Calculated properties

With DFT-PBE, we obtain for CCs2O3 in P2_1/c a cell volume per atom of 22.7 Å^3/atom. Experiment gives CCs2O3 (P21/c) a volume of 21.21 Å³/atom (diffraction).
Calculations on AlB2-type HfB2 in P6/mmm with HSE06+D3 yield a unit-cell edge length a of 3.105 Å and a cell parameter along the c axis of 3.437 Å. When it is measured, a = 3.14, c = 3.48 Å (powder).
Calculations on spinel LiTi2O4 in Fd-3m with rev-vdW-DF2 yield a cell volume per atom of 10.6 Å^3/atom. Experiment gives it a volume of 10.55 Å³/atom (diffraction).
Calculations on Pb3Bi2S6 in Cmcm with DFT-r2SCAN yield a cell volume per atom of 26.3 Å^3/atom. In the lab, it shows a volume of 25.89 Å³/atom (diffraction).
Calculations on scacchite (MnCl2) in R-3m with SCAN (remark: in its own antiferromagnetic order) yield a net magnetization of 0.00 μB per atom.
Calculations on wurtzite GaN with revTPSS yield a calculated Eg of 1.63 eV. When it is measured, the band gap is 3.4 eV (wurtzite, optical).
With DFT-r2SCAN, we obtain for titanium nickel oxide (Ti4Ni2O) in Fd-3m a cell volume per atom of 12.8 Å^3/atom. In experiments on it, the volume is 12.98 Å³/atom (diffraction).
With DFT-r2SCAN, we obtain for orthorhombic PdSe2 a unit-cell edge length a of 5.759 Å, a b-axis lattice constant of 5.901 Å and a cell parameter along the c axis of 8.147 Å. Measurements on PdSe2 (Pbca) find a = 5.741, b = 5.866, c = 7.691 Å (powder, on the paper's own axes).
Calculations on α-Mg with DFT (LDA) yield a bulk modulus of 40 GPa. Experimentally, Mg (P63/mmc) has a bulk modulus of 35.6 GPa (isothermal).
Calculations on Mg10Si3O14(OH)4 in Pnn2 with B3LYP yield a calculated minimum direct band gap of 7.38 eV.
With HSE06+D3, we obtain for AlSb in F-43m a calculated minimum direct band gap of 2.61 eV. When it is measured, the smallest direct gap is 2.3 eV (zincblende, 295 K, critical point E0, electroreflectance).
Calculations on inverse spinel CoGa2O4 in Imma (after r2SCAN+rVV10 structural relaxation) with DFT-HSE06 (remark: on the structure from r²SCAN+rVV10) yield a clamped-ion dielectric permittivity ε(∞) of 3.89.
Calculations on ZrGeO4 in I41/a with DFT-r2SCAN yield a cell volume per atom of 10.5 Å^3/atom. As measured, it has a volume of 10.41 Å³/atom (diffraction).
With r2SCAN+rVV10, we obtain for Li2Mo2O11Se2 in Pmn2_1 a unit-cell edge length a of 8.236 Å, a b-axis lattice constant of 16.538 Å and a cell parameter along the c axis of 19.079 Å.
Calculations on thiospinel CuS4V2 with revPBE yield a calculated Eg of 0.00 eV. Experiment gives it a band gap of 0 eV (spinel, a metal, no gap).
With revPBE, we obtain for nickel tungsten oxide (NiWO4) in P2/c (remark: without LO-TO splitting) an ω_max(Γ) of 809 1/cm. As measured, NiWO4 (P2/c) has a highest zone-centre phonon of 890 cm⁻¹ (wolframite, monoclinic P2/c, powder, Raman spectroscopy).
With AM05, we obtain for D022 Pt3V in I4/mmm a formation energy per atom of -0.47 eV atom⁻¹. In the lab, it shows a formation enthalpy of -110 kJ/mol (direct synthesis calorimetry at 1473 K).
Calculations on BaGa2O8Si2 in C2/c with DFT-HSE06 yield a cell volume per atom of 14.9 Å^3/atom. When it is measured, the volume is 14.66 Å³/atom (diffraction).
Calculations on CdP2Si chalcopyrite with revPBE yield a unit-cell edge length a of 5.768 Å and a cell parameter along the c axis of 10.623 Å. In experiments on CdP2Si (I-42d), a = 5.678 Å.
Calculations on rhombohedral Bi in R-3m with PBE+D3 yield a unit-cell edge length a of 4.533 Å and a cell parameter along the c axis of 11.653 Å. Experiment gives it a = 4.55 Å (hexagonal axes).
Calculations on B6P in R-3m with DFT-r2SCAN yield a cohesive energy (Ec) of 6.12 eV atom⁻¹.
Calculations on isoferroplatinum (FePt3) with revPBE yield a cell volume per atom of 15.1 Å^3/atom. As measured, FePt3 (Pm-3m) has a volume of 14.42 Å³/atom (diffraction).
Calculations on cesium antimonide (Cs2Sb) in Pnma with r2SCANh yield a calculated minimum direct band gap of 0.97 eV.
With rVV10, we obtain for Ag7AsS6 in P2_13 a calculated Eg of 0.29 eV.
With DFT-HSE06, we obtain for YIG (Fe5O12Y3) a stiffness matrix element C33 of 270 GPa, a stiffness matrix element C44 of 78.6 GPa and a stiffness matrix element C66 of 78.6 GPa. In the lab, Fe5O12Y3 (Ia-3d) shows a C44 of 76.6 GPa (garnet, 298 K).
Calculations on intermetallic LaAu in Pnma with B3LYP yield a unit-cell edge length a of 7.811 Å, a b-axis lattice constant of 5.049 Å and a cell parameter along the c axis of 5.924 Å. In the lab, LaAu (Pnma) shows a = 7.605 Å (single crystal, 295 K, single-crystal X-ray diffraction, on the paper's own axes).
With PET-OMAD, harmonic, on a structure that the potential relaxed and DFT didn't, we obtain for rock-salt PbTe in Fm-3m a zone-center TO phonon frequency of 43.4 1/cm. Experimentally, it has a zone-centre TO phonon of 31 cm⁻¹ (NaCl structure).
Calculations on B2H4O4 in P2_1/c with PBE0 yield a calculated Eg of 7.19 eV.
Calculations on intermetallic Pd2ZrIn in Fm-3m with DFT-HSE06 yield a unit-cell edge length a of 6.576 Å. In the lab, it shows a = 6.553 Å (polycrystal, powder X-ray diffraction).
Calculations on pyrite FeS2 with r2SCAN+D3 yield a spin magnetic moment of Fe of 0.00 μ_B.
Calculations on B1 HLi with r2SCANh yield a highest vibrational frequency at Γ including longitudinal-transverse optical splitting of 1136 1/cm and a wavenumber of the LO mode at the zone centre of 1136 1/cm. In experiments on it, the zone-centre LO phonon is 1129 cm⁻¹ (6Li isotope, infrared reflectivity).
Calculations on thenardite-type Ag2O4S with PBE0 yield a formation energy per atom of -0.95 eV atom⁻¹. As measured, it has a formation enthalpy of -170.5 kcal/mol, or -1.0562 eV/atom (II, 298 K).